| Crystal | Symmetry | System | Method | Remark | Result | expt. |
|---|---|---|---|---|---|---|
| CoCN2 | P6_3/mmc, no. 194 | - | r²SCAN | - | volume per atom 10 A^3/atom | volume 10.49 Å³/atom (293 K, diffraction) |
| SrPbBr2F2 | P4mm, no. 99 | - | HSE | - | theoretical electronic band gap 4.3 eV | - |
| BaCN2(11-20) slab | R-3c, no. 167 | - | r²SCAN | - | surface energy γ 0.2 J m⁻² | - |
| SrPt4P6 | C2/c | - | r²SCAN | - | enthalpy of formation -0.9 eV atom⁻¹ | - |
| ordered Hg0.2Cd0.8S | I-4, no. 82 | - | HSE | - | theoretical electronic band gap 1.7 eV | - |
| SrAlSiN3 | P2_1, no. 4 | - | r2SCAN+rVV10 | - | net magnetization 0.0 Bohr magnetons per atom | - |
| ZrNi2Si3 | I4/mmm | interstitial H | r²SCAN | in a cell of 24 atoms | binding energy Eb of one inserted H atom -0.49 eV; relaxation volume of one H interstitial 2.2 Å^3 | - |
| NiPdSi | P-62m | (20-21) surface, no spin | r²SCAN | - | surface energy γ 1.8 J m⁻² | - |
| trigonal GeSb4Te7 | - | spin-unpolarized | r2SCAN+D4 | - | enthalpy of formation -0.1 eV atom⁻¹ | GeSb4Te7 (layered tetradymite-like, P-3m1): formation enthalpy -135.32 kJ/mol (298 K, silver-saturated, extrapolated from 455-505 K, EMF of galvanic cells) |
| CuScS2 (copper scandium sulfide) | P3m1, no. 156 | - | r2SCAN+rVV10 | - | volume per atom 18 A^3/atom | volume 18.40 Å³/atom (diffraction) |
| Ga2SiTe(113) slab | P-4m2, no. 115 | - | r2SCAN+rVV10 | - | surface energy γ 0.8 J m⁻² | - |
| Mg2TeO5 | Cmcm, no. 63 | - | r²SCAN | - | volume per atom 12 A^3/atom | - |